Computed values

We ran optB88-vdW on HfIn2Cl2Br4 (001) (C2/m, #12) (11.9 Å film) and found that its calculated smallest valence-to-conduction band gap at the same k-point is 3.012 eV.
In the lab, bulk V2O5 (Pmmn) shows a smallest direct gap of 2.3 eV (powder, diffuse reflectance). When a 2D sheet of V2O5 (divanadium pentoxide) (P21/c, #14) (2 layers) is calculated with N12, the calculated smallest valence-to-conduction band gap at the same k-point is 2.348 eV.
We ran HISS on Zn2CdTe3 (010) (Imm2, #44) (19.7 Å film) and found that its calculated smallest valence-to-conduction band gap at the same k-point is 2.450 eV.
We ran MS-B86bl on HgAg2GeSSe3 (010) (Cm, #8) (16.6 Å film) and found that its calculated smallest valence-to-conduction band gap at the same k-point is 0.749 eV.
We ran HSE06 on Al2PAs (100) (Pmn21, #31) (3.9 Å film) and found that its calculated smallest valence-to-conduction band gap at the same k-point is 2.957 eV.
We ran GW (G0W0@r2SCAN) on half-Heusler RuVSb (110) (8.4 Å film) and found that its calculated smallest valence-to-conduction band gap at the same k-point is 0.389 eV.
When ZnHgS2 (11-20) (R3m, #160) (5.9 Å film) is calculated with LDA, the calculated smallest valence-to-conduction band gap at the same k-point is 1.753 eV.
We ran HSE06 on NiTiSrAs2 (I-4m2, #119) (remark: doubtful) and found that its calculated smallest valence-to-conduction band gap at the same k-point is 0.602 eV.
When Al2InNP2 (100) (Imm2, #44) (7.5 Å film) is calculated with HSE12s, the calculated smallest valence-to-conduction band gap at the same k-point is 2.489 eV.
We ran HSE06 on Ga5InN6 (100) (C2, #5) (14.6 Å film) and found that its calculated smallest valence-to-conduction band gap at the same k-point is 2.363 eV.
We ran HSE06 on InTaO4 (indium orthotantalate) (C2/m, #12) and found that its calculated smallest valence-to-conduction band gap at the same k-point is 5.744 eV.
We ran HSEsol on Zn4HgS4Se (100) (Imm2, #44) (7.8 Å film) and found that its calculated smallest valence-to-conduction band gap at the same k-point is 2.409 eV.
We ran HSEsol on a 2D sheet of SnPS3 (R-3, #148) (3 layers) and found that its calculated smallest valence-to-conduction band gap at the same k-point is 2.453 eV.
Measurements on Cd0.5Zn0.5S0.5Se0.5 (wurtzite, P63mc) find a band gap of 2.43 eV (film, 300 K, optical transmission). When ZnCdSSe (100) (Pmn21, #31) (6.1 Å film) is calculated with HSE06, the calculated smallest valence-to-conduction band gap at the same k-point is 3.027 eV.
We ran PBEsol on Sn2Ge3Se4Te (Cm, #8) and found that its calculated smallest valence-to-conduction band gap at the same k-point is 0.361 eV.
When a 2D sheet of V2MgO2F8 (C2/m, #12) (2 layers) is calculated with rVV10, the calculated smallest valence-to-conduction band gap at the same k-point is 3.232 eV.